Simulation summary

Q: What does PET-OMat-S (machine-learned potential) give for indium monosulfide (P63mc)?
A: The volume is 29.0 Å³ per atom.
Experimentally, InS (Pnnm) has a volume of 23.29 Å³/atom (diffraction).

Q: What does GGA-PBE give for D03 TaW3?
A: The volume is 16.5 Å³ per atom.

Q: What does GGA-PBEsol give for SnBiSbSe4 (R3m) (uniaxial strain ∥ [0001]: -1%)?
A: The volume is 25.8 Å³ per atom.

Q: What does MACE-MPA-0 (machine-learned potential) give for BaSrHfZrO6 (F-43m)?
A: The volume is 14.8 Å³ per atom.